First-principles data

1. monoclinic SnCa$_4$Sr$_4$Ge$_3$ in Pm: vdW-DF-C09 volume 31 A^3/atom
2. cubic Al$_3$Cu in Pm$\bar{3}$m: PET-OMAD-S (machine-learned potential) volume 15 A^3/atom
3. tetragonal CrTi$_3$N$_4$ in P4/mmm: PET-OMat-S (machine-learned potential) volume 9 A^3/atom
4. K2LaScNb4O12 in I4/mmm: DFT (r2SCAN) volume 13 A^3/atom
5. rhombohedral Al$_4$AgCo in R$\bar{3}$m: DFT-PBE volume 17 A^3/atom
6. K2NiF4-type SnBa$_2$O$_4$: rigid-ion Morse (force field) volume 16 A^3/atom [measured: volume 16.17 Å³/atom (diffraction)]
7. orthorhombic perovskite ZrSrO$_3$ in Pnma: DFT-PBEsol volume 14 A^3/atom [measured: volume 13.79 Å³/atom (diffraction)]
8. trigonal GaAl$_5$P$_6$ in P31m: GFN1-xTB (tight binding) volume 22 A^3/atom
9. tetragonal SnZrSr$_2$O$_6$ in P4/mbm: DFT-PBE volume 14 A^3/atom
10. GaN: DFT-PBEsol volume 11 A^3/atom [measured: volume 11.52 Å³/atom (diffraction)]
11. hexagonal PbTi$_3$ in P6$_3$/mmc: EAM (force field) volume 22 A^3/atom
12. hexagonal Co$_3$Ti$_3$GeSi$_2$ in P$\bar{6}$: MACE-MPA-0 (machine-learned potential) volume 13 A^3/atom
13. orthorhombic TiSi$_4$C$_5$ in Imm2: DFT-PBE volume 11 A^3/atom